DFT results

HLE17 gives FeGeO3 (space group Pmma) a highest spin magnetic moment among all atomic sites of 3.636 Bohr magnetons.

r2SCAN meta-GGA predicts that copper vanadium oxide (CuV2O6) (space group P-1) (under uniaxial strain of +1% in the [001] direction) has a highest spin magnetic moment among all atomic sites of 0.664 Bohr magnetons, a strain energy Es of 0.275 meV atom⁻¹ and an axial stress under uniaxial loading (tensile positive) of 0.664 GPa. In experiments on unstrained CuV2O6 (triclinic, P-1), the ordered moment is 0.7 μB (for Cu, 0 K, powder neutron diffraction with NMR extrapolation).